Simulation summary

We ran r2SCAN on monoclinic YLuNb2O8 (space group C2, #5) and found that its atomic volume is 12.1 Å3/atom. When orthorhombic LaYC4 (space group Cmmm, #65) is calculated with PET-OMat-S (machine-learned potential), the atomic volume is 15.6 Å3/atom. We ran HSE06 on orthorhombic LaAgHgGa2 (space group F222, #22) and found that its atomic volume is 21.9 Å3/atom. We ran PET-OMat-S (machine-learned potential) on hexagonal NaIrTe2 (space group P63/mmc, #194) (-0.75% biaxial strain in the (0001) plane) and found that its atomic volume is 26.4 Å3/atom. We ran PET-OMAD-S (machine-learned potential) on tetragonal Si3CGe2 (space group I-4m2, #119) (-3.6% uniaxial strain along [110]) and found that its atomic volume is 16.7 Å3/atom. We ran r2SCAN on tetragonal Sr2CrTaO6 (space group I4/m, #87) (remark: not the ground state) and found that its atomic volume is 12.2 Å3/atom. When orthorhombic Mg3HfTi2Ir3Ga3 (space group Imm2, #44) is calculated with HSE06, the atomic volume is 15.3 Å3/atom. When tetragonal LaIn3 (space group I4/mmm, #139) is calculated with mBEEF, the atomic volume is 27.5 Å3/atom. We ran r2SCAN+D4 on rhombohedral AgInSe2 (space group R-3m, #166) (-0.75% biaxial strain in the (11-20) plane) and found that its atomic volume is 22.1 Å3/atom. Experimentally, unstrained AgInSe2 (I-42d) has a volume of 27.00 Å³/atom (diffraction). We ran r2SCAN on HfZr3Pd2 (space group P4mm) (at 4 GPa) and found that its atomic volume is 19.3 Å3/atom. When MgCd2Hg3Te6 (space group P3m1) is calculated with r2SCAN, the atomic volume is 35.1 Å3/atom. When rhombohedral YZnPO (space group R-3m, #166) is calculated with r2SCAN+rVV10, the atomic volume is 16.3 Å3/atom. When rhombohedral CdHgSTe (space group R3m, #160) (-2.4% biaxial strain in the (10-10) plane) is calculated with PBEsol, the atomic volume is 28.8 Å3/atom. We ran PET-MAD-S 1.6 (machine-learned potential) on spinel CdIn2O4 (space group Fd-3m) and found that its atomic volume is 13.9 Å3/atom. As measured, CdIn2O4 (Fd-3m) has a volume of 13.75 Å³/atom (diffraction). When rhombohedral PtNi2Si4 (space group R-3m, #166) (at 3 GPa) is calculated with r2SCAN+rVV10+SOC, the atomic volume is 13.3 Å3/atom. When tetragonal K3O4F (space group I4/mmm, #139) is calculated with AM05, the atomic volume is 17.9 Å3/atom.